Calculated properties

MgZn5Se2Te4 (P3m1), (0001) biaxial strain, ε = +1.2% by PET-OMat-S (machine-learned potential) -> volume per atom 28.8 Å³/atom
MgHg5S6 (C222) by BEEF-vdW -> volume per atom 27.0 Å³/atom
L12 Mn3Ge (Pm-3m) by PBEsol+SOC -> D(E) averaged from about 0.2 eV below to about 0.2 eV above EF 1.183 states/eV per atom, largest on-site spin moment 2.356 μB, maximum absolute m_orb over all atomic sites 0.016 μB; vs measured: ordered moment 0.87 μB (powder, for Mn, saturation magnetisation per Mn)
SrLaAgZn (Cm) by PET-MAD-S 1.6 (machine-learned potential) -> polycrystalline shear modulus in the Voigt-Reuss-Hill approximation 11.20 GPa, Hill-averaged Young's modulus 30.53 GPa, highest phonon frequency at q = 0 for the cell used in the calculation 143.4 cm-1, total energy with respect to the Amm2-ordered phase -4.791 meV per atom, Poisson's ratio (Hill) 0.363, longitudinal sound speed in the polycrystalline material 3.023 km s⁻¹
ScCrC2 (P4/nmm) by PBEsol -> D(E) averaged from about 0.2 eV below to about 0.2 eV above EF 0.548 states/eV per atom, polycrystalline shear modulus in the Voigt-Reuss-Hill approximation 81.12 GPa, Hill-averaged Young's modulus 215.5 GPa, C11 291.9 GPa, C12 217.5 GPa, C13 93.79 GPa
Zr3TiTa2Ge4 (Amm2) by rev-vdW-DF2 (remark: doubtful: it includes the strain energy of another functional's geometry) -> enthalpy of formation -0.62 eV/atom
In2Ga2PSb3 (P3m1), at 6 GPa by r²SCAN -> volumetric strain -9.172 %
Zr6O2N (P-31m) by r²SCAN -> bulk modulus B0 171 GPa